Simulation summary

formula  symmetry  case  measured  method  remark  result
double perovskite cesium silver antimony bromide  Fm-3m  -  -  PBE  -  electron effective mass 0.27 m0
YGaAl2N4  P-42m  on the lattice of ScGaAl2N4  -  PBEsol  without LO-TO splitting  highest-frequency Γ mode without LO–TO splitting 736 cm^-1
Ba2SrIrO6  Fm-3m  -  -  PBE  -  maximum spin magnetic moment on a single atom 1.164 μB
Ba2RuMnO6  C2/m  -  -  PBE+U  -  maximum spin magnetic moment on a single atom 4.450 μB
ordered Sc0.875Al0.125N  P2/m  -  -  PET-OMat-S (machine-learned potential)  without LO-TO splitting  highest-frequency Γ mode without LO–TO splitting 673 cm^-1
1T-vanadium diselenide  -  -  -  r2SCAN  -  density of states N(E) averaged over approximately EF ± 0.2 eV 0.490 states/eV per atom; Fermi velocity averaged over the Fermi surface 1.957 10⁵ m/s; spin polarization near the Fermi level 81.44 %; maximum spin magnetic moment on a single atom 1.368 μB
α-Al2O3  R-3c  -  shear modulus 162 GPa (isotropic average), Young's modulus 379 GPa (sapphire, single crystal), C11 497 GPa (corundum, 298 K), C12 164 GPa (trigonal, single crystal, 298 K, adiabatic), C13 116 GPa (corundum, 298 K)  r2SCAN  -  G_VRH 165.0 GPa; isotropic Young's modulus in the Voigt–Reuss–Hill (VRH) scheme 407.6 GPa; second-order elastic constant C11 500.1 GPa; second-order elastic constant C12 163.1 GPa; second-order elastic constant C13 119.6 GPa
calcium orthogermanate (Ca2GeO4)  P21/c  -  Ca2GeO4 (Pnma): volume 14.46 Å³/atom (295 K, diffraction)  PBEsol  -  average volume per atom 14 Å^3/atom
Ti3Nb3Al2C4  P3m1  biaxially strained by +1% in the (0001) plane  -  PBEsol  -  out-of-plane strain ε⊥ for the (0001) orientation -0.721 %
RuNiCu  P3m1  -  -  PET-OMat-S (machine-learned potential)  -  G_VRH 91.91 GPa; isotropic Young's modulus in the Voigt–Reuss–Hill (VRH) scheme 238.7 GPa; second-order elastic constant C11 360.6 GPa; second-order elastic constant C12 137.9 GPa; second-order elastic constant C13 112.4 GPa; second-order elastic constant C33 335.8 GPa
Ti2NbAl5  Pmm2  -  -  PBE  -  longest Al bond length in the first coordination shell 2.993 angstrom
TiSiC2  P3m1  -0.75% biaxial strain in the (0001) plane  -  HSE06  -  calculated E_gap 1.7 eV